Simulation summary

AlSb (Cmcm) (+3% uniaxial strain along [010], other dimensions held) was studied in PBE, where its DOS within ~0.2 eV of E_F equals 0.419 states/eV per atom and its σ (uniaxial, tension positive) equals 1.000 GPa.

Within AM05, TaNb2CO2 (Cm) is found to have a DOS within ~0.2 eV of E_F of 0.497 states/eV per atom.

V2S5 (I4/mmm) (under an applied pressure of 1.5 GPa) was studied in LDA, where its DOS within ~0.2 eV of E_F equals 0.656 states/eV per atom.

Within r²SCAN, C40 VSi2 is found to have a DOS within ~0.2 eV of E_F of 0.542 states/eV per atom, a shear modulus (VRH average) of 162.8 GPa, a Hill-averaged Young's modulus of 379.5 GPa, an energy relative to the P6222 phase of 0.00 meV per atom, a Poisson's ratio (Voigt–Reuss–Hill average) of 0.165 and an isotropic aggregate V_P of 9.249 km s⁻¹. Measurements on it find a shear modulus of 142 GPa, a Young's modulus of 331 GPa, a Poisson's ratio of 0.158 (single crystal, Hill average of measured single-crystal elastic constants) and a longitudinal speed of sound of 8.757 km/s (ultrasonic).

ErHF (F-43m) (at 12 GPa) was studied in PW91+U, where its DOS within ~0.2 eV of E_F equals 2.044 states/eV per atom, its ⟨v_F⟩ equals 0.223 10⁵ m/s, its spin polarisation near the Fermi level equals -98.12 % and its max. atomic spin moment m_s equals 2.247 μ_B.

Within PBEsol, AgTaP2 (R-3m) (under an applied pressure of 10 GPa) (remark: doubtful: the k-mesh, or the interpolation on it, may be too coarse) is found to have a DOS within ~0.2 eV of E_F of 0.337 states/eV per atom.

CrNbCSi (R3m) was studied in vdW-DF-cx, where its DOS within ~0.2 eV of E_F equals 0.908 states/eV per atom, its ⟨v_F⟩ equals 2.647 10⁵ m/s, its spin polarisation near the Fermi level equals -11.66 % and its max. atomic spin moment m_s equals 0.364 μ_B.

Within LDA, Ni3Zn (Pm-3m) (using the Ni3Si cell parameters) is found to have a DOS within ~0.2 eV of E_F of 1.005 states/eV per atom, a ⟨v_F⟩ of 2.539 10⁵ m/s, a spin polarisation near the Fermi level of -34.64 %, a shear modulus (VRH average) of 90.05 GPa, a Hill-averaged Young's modulus of 244.2 GPa and an elastic constant C11 of 336.8 GPa.

Mo was studied in LDA, where its DOS within ~0.2 eV of E_F equals 0.627 states/eV per atom, its ⟨v_F⟩ equals 8.047 10⁵ m/s, its shear modulus (VRH average) equals 126.2 GPa, its Hill-averaged Young's modulus equals 330.8 GPa, its elastic constant C11 equals 508.2 GPa and its elastic constant C12 equals 182.9 GPa. As measured, it has a shear modulus of 117 GPa (297 K), a Young's modulus of 324 GPa (bcc, 298 K), a C11 of 455 GPa (single crystal) and a C12 of 172.7 GPa (single crystal).

RuTaO4 (Cmmm) was studied in LDA, where its DOS within ~0.2 eV of E_F equals 0.630 states/eV per atom and its max. atomic spin moment m_s equals 0.000 μ_B.

WO2 (P42/mnm) (using the SnO2 cell parameters) was studied in PW91, where its DOS within ~0.2 eV of E_F equals 0.959 states/eV per atom.

CrMnP2S6 (C2) ((001) biaxial strain, ε_∥ = +1.5%, ε_⊥ = 0) was studied in rev-vdW-DF2 (remark: doubtful: the average over energy may be far from the value at the Fermi level itself, and can even change the other way), where its DOS within ~0.2 eV of E_F equals 0.235 states/eV per atom and its spin polarisation near the Fermi level equals -75.11 %.

Within optB88-vdW, NiPt (R-3m) (at 1.5 GPa) is found to have a DOS within ~0.2 eV of E_F of 1.493 states/eV per atom, a ⟨v_F⟩ of 3.210 10⁵ m/s, a spin polarisation near the Fermi level of -62.09 % and a max. atomic spin moment m_s of 0.753 μ_B. Experiment gives Ni0.5Pt0.5 (alloy, Fm-3m) at ambient pressure an ordered moment of 0.28 μB (for Ni, magnetic diffuse neutron scattering).

Ba2TaIrO6 (P4/mmm) ((001)-plane biaxial strain: +4.5%) was studied in TPSS, where its DOS within ~0.2 eV of E_F equals 0.264 states/eV per atom.

Within r²SCAN, zinc-blende NbN is found to have a DOS within ~0.2 eV of E_F of 0.658 states/eV per atom and a ⟨v_F⟩ of 3.842 10⁵ m/s.

NaFeNb2O6 (P4/mmm) (under an applied pressure of 10 GPa) was studied in PBE, where its DOS within ~0.2 eV of E_F equals 0.568 states/eV per atom, its spin polarisation near the Fermi level equals -74.04 % and its max. atomic spin moment m_s equals 3.237 μ_B.

ordered CdSe0.25Te0.75 (P4/mmm) was studied in LDA, where its DOS within ~0.2 eV of E_F equals 0.457 states/eV per atom.

SnReSeTe3 (P3m1) was studied in LDA, where its DOS within ~0.2 eV of E_F equals 0.669 states/eV per atom.

Within SCAN, TiNbAl6 (Cmmm) is found to have a DOS within ~0.2 eV of E_F of 0.301 states/eV per atom.

Mg3In3Si2 (Pm) was studied in PBE, where its DOS within ~0.2 eV of E_F equals 0.373 states/eV per atom.

Within AM05, GeS (P-6m2) is found to have a DOS within ~0.2 eV of E_F of 0.302 states/eV per atom and a ⟨v_F⟩ of 7.423 10⁵ m/s.

Within PBEsol, CrFeSb2 (P-3m1) is found to have a DOS within ~0.2 eV of E_F of 0.793 states/eV per atom, a ⟨v_F⟩ of 3.030 10⁵ m/s, a spin polarisation near the Fermi level of 56.15 % and a max. atomic spin moment m_s of 2.456 μ_B.

Within r²SCAN, Ga2Pb (P-3m1) (on the lattice of Al2Pb) is found to have a DOS within ~0.2 eV of E_F of 0.439 states/eV per atom and a ⟨v_F⟩ of 13.34 10⁵ m/s.

Within PBEsol, TaSi2 (Fm-3m) (remark: doubtful) is found to have a DOS within ~0.2 eV of E_F of 0.804 states/eV per atom and a ⟨v_F⟩ of 5.359 10⁵ m/s.